DFT results

MgZn2O3 (P21), neutral Mg vacancy (V_Mg), 24 atoms per supercell | DFT (PBE) | calculated largest eigenvalue gap in the neighborhood of the Fermi level 1.509 eV | calculated ε(lowest unoccupied) − ε(highest occupied) 0.000 eV; vs expt.: MgZn2O3 (alloy, P63mc): band gap 3.99 eV (film, optical transmission)
BiSb3Se2Te4 (Cm), neutral antisite Sb on the Te sublattice (Sb_Te) (site 2 of 4), 30 atoms per supercell | PBE+D3(BJ) | average nearest-neighbor outward relaxation at the defect site -0.106 Å | maximum host-atom displacement 0.113 Å
Ti4Co4Sb3As (P-43m) | DFT (PBE) (remark: doubtful) | hole effective mass (harmonic mean over directions) 0.749 m₀
TiSi (Cmmm), (100) surface, 9.0 Å film | DFT-LDA | work function 4.10 eV
NbMnGe4 (C2/m), (100) surface, 12.6 Å thick | DFT (PBE) | surface formation energy 0.85 J m⁻²
InB5Al2N8 (I-4m2), neutral Al-on-B antisite (4-fold site), 32-atom cell | DFT (r2SCAN) | average nearest-neighbor outward relaxation at the defect site 0.184 Å | maximum host-atom displacement 0.189 Å
GeSi2 (P3m1), neutral antisite Si on the Ge sublattice (Si_Ge) (site 2 of 4), 48 atoms per supercell | hybrid DFT (HSE06) | calculated largest eigenvalue gap in the neighborhood of the Fermi level 1.103 eV | calculated ε(lowest unoccupied) − ε(highest occupied) 1.103 eV
monoclinic tungsten(VI) oxide (P21/c), neutral O vacancy (V_O) (site 2 of 6), 32 atoms per supercell | DFT-LDA (remark: doubtful) | total spin magnetic moment of the cell 0.277 μ_B | largest local magnetic moment (spin contribution) 0.057 μ_B
WMo3S8 (Pmm2), neutral Mo vacancy (site 1 of 3), 24-atom cell, from the pure elements | DFT-LDA (remark: doubtful: it includes the strain energy of another functional's geometry) | formation energy E_f 7.10 eV
SnSi3Ge4 (P-43m), neutral Si self-interstitial (Si_i), vs. pure elements, 32 atoms/cell | DFT (PBEsol) | formation energy E_f 3.26 eV
RbAgC2N2 (R-3) | PET-OMat-S (machine-learned potential) | elastic modulus C44 2.98 GPa | highest Γ-point phonon frequency of the simulation cell 2181 cm-1
cadmium diarsenide (I4122), Al incorporated on the Cd sublattice (Al_Cd), 1/8 substitution | DFT (r2SCAN) | unit-cell edge length a 7.976 Å | c lattice constant 4.747 Å | average nearest-neighbor distance at the 4-coordinate dopant site 2.583 Å | relative change in volume per atom -1.144 %
HfTaC2 (R-3m), (11-20) surface, 9.6 Å thick | DFT (PBEsol) | surface formation energy 3.81 J m⁻²
niobium monoxide (Pm-3m), Sb incorporated on the Nb sublattice (Sb_Nb), 1/12 substitution | DFT (r2SCAN) | substitutional energy 4.20 eV
VSnO4 (Cmmm), (100) surface, 13.0 Å thick | vdW-DF-C09 | E_vac − E_CBM 6.37 eV
Ti2Pt2GeSi (R3m), (11-20) surface, 4.2 Å thick | r2SCANh (remark: doubtful: the step to a band edge, which was taken from another method's bands, may not hold here) | ionization potential (IP) 4.37 eV
tin(II) sulfide (Pnma), (010) surface, 4.0 Å thick | DFT-LDA (remark: doubtful: it includes the strain energy of another functional's geometry) | surface formation energy 0.42 J m⁻²
HfZr3Pt4Ge4 (P-43m) | PET-OMat-S (machine-learned potential) | bulk modulus B0 142 GPa
TaNbAl6 (C2/m) | DFT (PBE) | D(E) averaged from about 0.4 eV below to about 0.4 eV above EF 0.165 states/eV per atom
WMoN (I41md), (110) surface, 6.0 Å thick | DFT (PBEsol) | surface formation energy 3.04 J m⁻²
WTi3O8 (Cmmm) | DFT (r2SCAN) | largest local magnetic moment (spin contribution) 0.432 μ_B
Al2AsSb (R3m) | mBJ | calculated energy band gap 1.13 eV
GeO2 (P1) | DFT (PBEsol) | mean electronic dielectric constant ε∞ 2.436 | long-wavelength refractive index n∞ averaged over polarisation directions 1.561; vs expt.: GeO2 (P42/mnm): electronic permittivity 4.4 (along c); GeO2 (quartz, P3121): refractive index 1.735
TaSiC2 (P3m1), (11-20) surface, 6.4 Å film | DFT (PBEsol) | work function 4.18 eV
monoclinic lanthanum tantalate, neutral Ta vacancy (V_Ta), 24 atoms per supercell | DFT-LDA | total spin magnetic moment of the cell 1 μ_B | largest local magnetic moment (spin contribution) 0.258 μ_B
GeSc2S4 (I-4m2), (100) surface, 5.2 Å thick | DFT (PBEsol) | average nearest-neighbor distance 2.427 Å | geometric slab thickness excluding atomic radii 3.399 Å | min. internuclear distance 2.412 Å
Cd3ZnTe2Se2 (Cmm2), neutral Cd vacancy (V_Cd) (site 1 of 2), vs. pure elements, 32 atoms/cell | MACE-MPA-0+D3(BJ) (machine-learned potential) | formation energy E_f 1.50 eV
Zn3S2Se (R3) | DFT (PBEsol) | heat of formation -0.76 eV atom⁻¹
KZnBi (P4/nmm) | DFT (r2SCAN) | unit-cell edge length a 4.752 Å | c lattice constant 8.155 Å
CdSnI3Br (Cm), 2D sheet, 2-layer | DFT-LDA | hole effective mass (harmonic mean over directions) 0.742 m₀
Li3Zn2SbO6 (C2/m), (010) surface, 4.5 Å thick | DFT-LDA | surface formation energy 1.25 J m⁻²
HgZnSSe (P3m1), (11-20) surface, 10.1 Å thick | DFT (PBEsol) | E_vac − E_CBM 4.60 eV